First-principles data

CoFe (Pm-3m), +1% axial strain in the [111] direction by EAM (force field) -> V/N 11 Å³ per atom; vs observed: unstrained CoFe (Pm-3m): volume = 11.66 Å³/atom (diffraction)